{"formula": "WVN2", "sg": "Pmma", "xc": "PET-OMat-S (machine-learned potential)", "shear modulus (Hill average) [GPa]": 229.7, "Young's modulus (Hill average) [GPa]": 562.2, "Poisson's ratio (Hill average)": 0.224, "longitudinal speed of sound in a polycrystal [km/s]": 7.514, "transverse speed of sound in a polycrystal [km/s]": 4.481, "elastic Debye temperature [K]": 696.3}
{"formula": "fluorite ZrO2", "case": "at a pressure of 3 GPa", "xc": "PBE0", "computed smallest direct gap [eV]": 6.192, "expt.": "ZrO2 (monoclinic, P21/c) at ambient pressure: smallest direct gap 5.3 eV (electron energy loss spectroscopy)"}